Simulation summary

At the GW (G0W0 from r²SCAN) level, Ag(HF)(NO3) (P212121) shows a calculated E_gap of 5.06 eV.
In experiments on HoVO4 (I41/amd), the band gap is 3.79 eV (optical absorption). At the GGA-PBEsol level, scheelite-type holmium orthovanadate (remark: 4f levels left out) shows a calculated E_gap of 2.70 eV.
At the r²SCAN level, Li2BiIO5 (P1) shows a calculated E_gap of 1.81 eV.
At the HSE level, rhombohedral bismuth molybdenum oxide BiMoO3 (R3c, no. 161) shows a calculated E_gap of 1.11 eV.
At the r²SCAN+rVV10 level, SrNbSe3 (Pnma) shows a calculated E_gap of 0.00 eV.
According to r²SCAN+U, monoclinic calcium iron ruthenium oxide CaFeRuO4 (P21/m, no. 11) has a calculated E_gap of 0.17 eV.
At the HSE level, tetragonal niobium vanadium oxide Nb9VO25 (P4/n, no. 85) shows a calculated E_gap of 3.51 eV.
Experimentally, BN (hexagonal, P63/mmc) has a band gap of 6.0 eV (direct). At the HSE06+D3 level, hexagonal boron nitride (P63mc, no. 186) shows a calculated E_gap of 6.97 eV.
According to r²SCAN+U, monoclinic lithium cuprate (C2/m, no. 12) has a calculated E_gap of 1.67 eV.
At the HSE level, monoclinic Y11Sb5O28 (Pm, no. 6) shows a calculated E_gap of 3.47 eV.
According to GW (G0W0 from r²SCAN), orthorhombic intermetallic Cs2HgPb (Cmcm, no. 63) (start: r²SCAN) has a calculated E_gap of 0.79 eV.
According to HSE, trigonal calcium manganese arsenide CaMn2As2 (P-3m1, no. 164) has a calculated E_gap of 0.99 eV.
At the HSE level, Lu3MgZrN5 (P3m1) shows a calculated E_gap of 1.67 eV.
Measurements on CuGaS2 (I-42d) find a band gap of 2.53 eV. At the r²SCAN level, CuGaS2 (I4/mcm) shows a calculated E_gap of 0.07 eV.
According to r²SCAN, CaMnHf2Se6 (P-31m) has a calculated E_gap of 1.15 eV.
At the r²SCAN level, VWSi2 (P2/m) shows a calculated E_gap of 0.00 eV.
According to r²SCAN, ScMnAl8 (Amm2) has a calculated E_gap of 0.00 eV.
According to HSE, triclinic sodium indium aluminum selenide NaIn3Al4Se8 (P1, no. 1) has a calculated E_gap of 1.12 eV.
Experimentally, BaO (rocksalt, Fm-3m) has a band gap of 4.0 eV. At the DD-r²SCANH with spin-orbit coupling level, cubic barium oxide (P-43m, no. 215) shows a calculated E_gap of 3.26 eV.
According to r²SCAN, monoclinic lanthanum gallium tungsten oxide LaGaWO6 (P21/c, no. 14) has a calculated E_gap of 3.47 eV.
Experiment gives AgO (P21/c) a band gap of 0.7 eV (monoclinic). At the HSE level, monoclinic silver(I,III) oxide (P21/c, no. 14) shows a calculated E_gap of 1.07 eV.
Measurements on GaAl3O6 (alloy, R-3c) find a band gap of 7.88 eV (film, XPS energy-loss onset). According to r²SCAN, rhombohedral gallium aluminum oxide GaAl3O6 (R32, no. 155) has a calculated E_gap of 5.83 eV.
In experiments on NbO2 (I41/a), the band gap is 0.88 eV. At the r²SCAN level, monoclinic niobium dioxide (P21/c, no. 14) (treated as non-magnetic) shows a calculated E_gap of 0.41 eV.
As measured, Si0.5Ge0.5 (alloy, amorphous) has an optical gap of 1.45 eV (film, hydrogenated a-Si,Ge:H, about 50 at.% Ge, glow discharge, Tauc plot). According to HSE, zinc-blende GeSi has a calculated E_gap of 1.10 eV.
At the HSE level, orthorhombic CaB2H8 (Pmna, no. 53) shows a calculated E_gap of 1.57 eV.
At the HSE level, chalcopyrite CuBSe2 shows a calculated E_gap of 2.39 eV.
According to HSE, Ba2Co3O6(O2) (I-42m) has a calculated E_gap of 2.30 eV.
At the r²SCAN level, tetragonal potassium dysprosium aluminum oxide KDy2AlO5 (I4/mcm, no. 140) (remark: 4f levels left out) shows a calculated E_gap of 4.32 eV.
At the HSE level, orthorhombic lithium selenide (Pnma, no. 62) shows a calculated E_gap of 4.09 eV.
At the r²SCAN+rVV10 level, monoclinic niobium cobalt arsenide NbCo2As3 (C2/m, no. 12) shows a calculated E_gap of 0.00 eV.
According to HSE, monoclinic thallium aluminum selenide TlAlSe2 (C2/c, no. 15) has a calculated E_gap of 2.09 eV.
At the HSE level, tetragonal lithium perrhenate (P42/mnm, no. 136) shows a calculated E_gap of 5.94 eV.